First-principles data

Formula	Space group	Case	observed	Method	Remark	Result
Ni₂GeS₄	Fd3̄m, No. 227	+1.5% biaxial strain parallel to (001)	-	PBEsol	-	density of electronic states g(E) within roughly 0.4 eV on either side of the Fermi level 0.655 states/eV per atom; energy relative to the unstrained structure 1.703 meV per atom; ⟨σ∥⟩ (tension positive) 1.042 GPa
TiVS₃Se	Pm, No. 6	-	-	BEEF-vdW	doubtful: it includes the strain energy of another functional's geometry	ΔHf -1.0 eV/atom
GaSeTe	P1, No. 1	-	-	HSE06	-	calculated band-gap energy 1.2 eV
Nb	Fd-3m	-	Nb (Im-3m): volume 18.56 Å³/atom (diffraction)	PBEsol	-	average volume per atom 18 Å^3/atom